| Crystal | Space group | Functional | Result | experiment |
|---|---|---|---|---|
| wurtzite CdS | - | B3LYP | ε∞ 5.24 | electronic permittivity 5.38 |
| P-phase NaNbO₃ | Pbcm | optB86b-vdW | a 5.512 angstrom; cell parameter along the b axis 5.583 angstrom; unit-cell edge length c 15.509 angstrom | a = 5.503, b = 5.568, c = 15.516 Å (diffraction, on the paper's own axes) |
| trigonal Co₄Nb₂O₉ | P3̄c1 | PBE+U | static k value 22.2 | static permittivity 16.4 (ordered corundum-type, ceramic, at microwave frequencies) |
| rocksalt EuS | Fm3̄m | revPBE | transverse optical phonon frequency at the Γ point 180 cm^-1 | zone-centre TO phonon 178.4 cm⁻¹ (cubic, IR measurement) |
| skutterudite IrSb₃ | - | SCAN | calculated smallest direct band-gap energy Eg,dir 0.17 eV | - |
| B2 MgY | Pm3̄m | optB86b-vdW | bulk modulus B0 42 GPa | bulk modulus 42 GPa (Voigt average from measured stiffnesses) |
| hexagonal GaMnPt | P6₃/mmc | RPBE | a 4.384 angstrom; unit-cell edge length c 5.623 angstrom | a = 4.334, c = 5.583 Å (single crystal, 300 K, single-crystal X-ray diffraction) |
| B1 OSr | - | r2SCAN, Reuss's bound at 300 K | bulk modulus B0 89 GPa | bulk modulus 91 GPa (powder, high-pressure X-ray diffraction) |